CuAl2-type Zr₂Ni
functional: PBE
V/N: 18.5 Å³ per atom
lab value: volume = 18.32 Å³/atom (diffraction)

UN [Fm-3m]
functional: revPBE+D3
V/N: 13.9 Å³ per atom
lab value: volume = 14.56 Å³/atom (diffraction)